Calculations on Ba$_2$Mg$_4$AgAuSi$_2$ in Amm2 with DFT (LDA) yield a density of states within about 0.4 eV of the Fermi level of 0.427 states/eV per atom and an energy of mixing from BaMg2AuSi and BaMg2AgSi in the I4mm structure of -0.365 meV/atom. With DFT (LDA), we obtain for a neutral Al-site vacancy (V$_{\mathrm{Al}}$) (site 1 of 2) in In$_3$AlN$_4$ in Pm (simulation box of 32 atoms) a computed gap between filled and empty levels of 0.000 eV. With DFT (r2SCAN), we obtain for HfSiC$_2$ in Pmc2$_1$ a hole mass (harmonic mean over directions) of 0.444 m_e. Calculations on SrCu4Ga4 in I4/m with hybrid DFT (HSE06) yield a computed band gap of 0.0 eV. Calculations on the (11-20) surface plane of YScCu$_2$Ga$_2$ in P-3m1 (slab thickness = 4.2 Å) with DFT-PBEsol yield a work function of 4.0 eV. With hybrid DFT (HSE06), we obtain for a neutral O-site vacancy (V$_{\mathrm{O}}$) (next to 2 B) in Ba$_2$PbB$_6$O$_{12}$ in R-3 (simulation box of 42 atoms) a mean outward shift of the defect site's first shell of neighbours of -0.265 Å and a largest shift of a host atom of 0.521 Å. With DFT-PBEsol, we obtain for YSn$_2$ in Fddd a volume of 28 Å³/atom. With rev-vdW-DF2, we obtain for the (11-20) surface plane of SnTe$_2$ in P-3m1 (slab thickness = 10.7 Å) a work function of 4.9 eV. With DFT-PBEsol, we obtain for the (10-10) surface plane of MgRh$_3$In$_2$ in P-3m1 (slab thickness = 7.7 Å) a work function of 4.4 eV. Calculations on Ac4Cu3AgO4SeS3 in Cm with hybrid DFT (HSE06) yield a formation energy of -2.2 eV/atom. With hybrid DFT (HSE06), we obtain for a Zn dopant on an Au site (Zn$_{\mathrm{Au}}$) in BaAuGe in P6$_3$/mmc (1 in every 8 substituted) a substitution energy of 0.2 eV. With rVV10, we obtain for Ti$_2$Pt$_2$Se$_5$Te$_3$ in P3m1 a density of states within about 0.4 eV of the Fermi level of 0.543 states/eV per atom, a spin polarisation near the Fermi level of 8.77 % and a largest spin moment on one atom of 0.186 μB. With hybrid DFT (HSE06), we obtain for SnGeTe3 in P-31m a density of states within about 0.2 eV of the Fermi level of 0.324 states/eV per atom. With GLLB-SC, we obtain for MgC$_2$ in P4$_2$/mnm a computed band gap of 4.5 eV. With DFT (r2SCAN), we obtain for Cs$_2$PbGeBr$_6$ in Fm-3m a lattice constant a of 11.47 Å. With r2SCAN+SOC, we obtain for Y4Lu4C3N in C2/m a density of states within about 0.4 eV of the Fermi level of 0.603 states/eV per atom. Calculations on the (1 0 0) surface plane of ScSeS in P-1 (slab thickness = 11.2 Å) with DFT (r2SCAN) yield an ionization energy of 4.8 eV. With DFT (r2SCAN), we obtain for a neutral N-site vacancy (V$_{\mathrm{N}}$) (site 1 of 3) in In$_2$Al$_2$N$_3$P in Pm (simulation box of 32 atoms) a density of states within about 0.4 eV of the Fermi level of 0.116 states/eV per atom. Calculations on a neutral Zr-on-Pt antisite (Zr$_{\mathrm{Pt}}$) (next to 3 Se and 3 Te) in ZrPt$_2$Se$_4$Te$_2$ in P3m1 (simulation box of 36 atoms) with r2SCAN+D3(BJ)+SOC yield a density of states within about 0.4 eV of the Fermi level of 0.209 states/eV per atom. Experimentally, TbHO2 (P21/m) has an ordered moment of 8.02 μB (for Tb, 4.2 K, neutron powder diffraction). Calculations on monoclinic TbHO$_2$ with DFT-PBEsol yield a largest spin moment on one atom of 5.818 μB. Calculations on AuCu4MgZn3 in Fmm2 with SevenNet-l3i5 (machine-learned potential) yield a formation energy of -0.1 eV/atom. Calculations on a S dopant on an O site (S$_{\mathrm{O}}$) in a sheet of Ge$_2$O$_3$ (1 in every 18 substituted) with DFT (r2SCAN) yield a lattice constant a of 4.909 Å, a height between the outermost atoms of 4.260 Å, a mean distance from the doped site to its 3 nearest neighbours of 2.350 Å and a change in area per atom of 2.124 %. With hybrid DFT (HSE06), we obtain for the (0 1 0) surface plane of Ga$_2$V$_2$O$_7$ in C2/m (slab thickness = 4.3 Å) an ionization energy of 5.8 eV. Calculations on NaICl2 in P63/mmc with optB86b-vdW yield a hole mass (harmonic mean over directions) of 1.343 m_e.